{"formula": "rhombohedral Ti5C4O", "sg": "R-3m", "xc": "r2SCAN meta-GGA", "calculated band gap [eV]": 0.00}
{"formula": "rhombohedral NiGeO3", "sg": "R-3", "xc": "r²SCAN+U", "mean linear CTE at room temperature (r2SCAN+U, full QHA) [ppm/K]": 7.5, "r²SCAN+U fraction of the positive part of CTE(300 K) compensated by modes with γi < 0 [%]": 0.00}
{"formula": "orthorhombic Pd2Ge (014) surface", "sg": "Pnma", "xc": "r2SCAN meta-GGA", "work function [eV]": 4.64}
{"formula": "MgGa2SiN4", "sg": "I-42m", "xc": "r²SCAN+rVV10", "εs": 9.0}
{"formula": "monoclinic CdGa2Se3", "sg": "C2/m", "xc": "r2SCAN meta-GGA", "atomic volume [Å³/atom]": 26.6}
{"formula": "orthorhombic ScSiH", "sg": "Cmcm", "xc": "Meep, on r²SCAN", "wire-grid extinction ratio (ER) at λ = 193 nm [dB]": 18.1, "transmission of the wire grid at 193 nm [%]": 32}
{"formula": "orthorhombic Ca2Ni2Rh", "sg": "Immm", "xc": "r2SCAN meta-GGA", "ΔEf [eV/atom]": -0.24}
{"formula": "YScO3", "sg": "Pnma", "xc": "r2SCAN meta-GGA", "total magnetic moment per atom [μB/atom]": 0.00}
{"formula": "tetragonal Li2CaHfF8", "sg": "I-4", "xc": "r²SCAN+rVV10", "atomic volume [Å³/atom]": 11.2, "experiment": "volume = 11.43 Å³/atom (diffraction)"}
{"formula": "triclinic CdGe2O5", "sg": "P-1", "xc": "r²SCAN, of the electrons alone, at long wavelengths", "linear birefringence": 0.060, "refractive index": 1.971}
{"formula": "Fe5Pt3", "sg": "P4/mmm", "xc": "r2SCAN meta-GGA", "highest magnetic moment on any atom [Bohr magnetons]": 3.18, "μ0M [T]": 1.75, "absolute value of the spin polarization at EF [%]": 66, "ferromagnetic stabilization energy relative to the lowest competing magnetic order [meV per magnetic atom]": 23}
{"formula": "tetragonal Ti5FeSb2", "sg": "I4/mcm", "xc": "r2SCAN meta-GGA", "ρ [g cm⁻³]": 6.43, "energy relative to the most stable decomposition products [meV/atom]": 31, "cohesive energy (E_coh) [eV/atom]": 4.59, "density of states at the Fermi energy [per eV per atom]": 0.92}
{"formula": "tetragonal ordered Ga0.5Al0.5N", "sg": "I-42d", "xc": "HSE06+D3", "remark": "with a line 95% as strong at 613 cm⁻¹", "ω of the strongest Raman mode in HSE06 [cm⁻¹]": 679}
{"formula": "tetragonal Sc5Co4Ag", "sg": "P4/mmm", "case": "spin-unpolarized", "xc": "r2SCAN meta-GGA", "shear modulus G [GPa]": 57, "elastic modulus [GPa]": 147}
{"formula": "tetragonal SrCdZn2O4 (110) surface", "sg": "I-42m", "xc": "r2SCAN meta-GGA", "valence band maximum below the vacuum level [eV]": 5.49}
{"formula": "orthorhombic Ta3SiN", "sg": "Cmcm", "xc": "r2SCAN meta-GGA", "ΔEf [eV/atom]": -0.84}